Simulation summary

Ca2PtAu3 in R-3m; DFT-r2SCAN; room-temperature resistivity 23.8 μΩ-cm
BaO₃Ti in P2₁/m; DFT-HSE06; calculated Eg 5.59 eV; vs experiment: BaO3Ti (P4mm): band gap = 3.3 eV (n-type)
AgAlHg₂S₄ in I4̄2m; DFT-r2SCAN; volume per atom 23.6 Å^3/atom
CuLi₅O₂Te in P4/mmm; PET-MAD-S 1.6 (machine-learned potential); Hill-averaged shear modulus GH 21.82 GPa; aggregate Young's modulus Y (VRH) 56.46 GPa; second-order elastic constant C11 81.34 GPa; second-order elastic constant C12 17.80 GPa; second-order elastic constant C13 35.66 GPa; second-order elastic constant C33 69.60 GPa
Ba₃SSe₃Sr in Pmmm; PET-MAD-S 1.6 (machine-learned potential); Hill-averaged shear modulus GH 26.63 GPa; aggregate Young's modulus Y (VRH) 65.92 GPa; highest zone-center phonon frequency of the computed cell 195.6 cm-1; mixing energy relative to Ba₄SSe₃ and Sr₄SSe₃ in the Pmmm structure 8.574 meV atom⁻¹; Poisson's ratio (Hill) 0.237; longitudinal acoustic velocity (polycrystalline average) 4.072 km/s
Al₂AsSb in Pmn2₁; DFT-r2SCAN; electron band mass 0.34 m0
AsBe₂N₃ in Cmc2₁; GW (G0W0@r2SCAN); calculated lowest direct bandgap 5.876 eV
MgSe₂Zn in P4̄m2; MS0; mixing energy relative to ZnSe and MgSe in the F4̄3m structure 11.91 meV atom⁻¹
GaPt₆Zn in Cmmm; DFT-r2SCAN; theoretical density 18.10 g/cm³; mean NN distance 2.747 angstrom; unit cell dimension a 5.612 angstrom; lattice parameter b 7.600 angstrom; unit-cell parameter c 5.617 angstrom; mean bond length at the Zn site for 12-fold coordination 2.769 angstrom
HfSe₂ in Pbca; DFT-PBEsol (remark: without LO-TO splitting); top zone-centre optical mode 240 cm-1
AlGa₄Sb₅ in Imm2; DFT-r2SCAN; electron band mass 0.04 m0
AgCuGeS₄Zn in I4̄; r2SCAN0; volume per atom 20.0 Å^3/atom
NbMoB2 in Amm2; r2SCAN+SOC; formation enthalpy -0.70 eV per atom
Sb₂Ta in I4/mmm, with the lattice vectors of HfSb₂; optB88-vdW; electronic DOS in a window of about ±0.2 eV centered on the Fermi energy 0.626 states/eV per atom
zinc-blende GeSi, -1.2% biaxial strain parallel to (110); DFT-r2SCAN (remark: without LO-TO splitting); top zone-centre optical mode 427 cm-1; vs experiment: Si0.5Ge0.5 (diamond-type random alloy, Fd-3m): highest zone-centre phonon = 490 cm⁻¹ (film, 300 K, Raman scattering)
AgLiTi₄ in P4/mmm; BEEF-vdW; electronic DOS in a window of about ±0.2 eV centered on the Fermi energy 0.905 states/eV per atom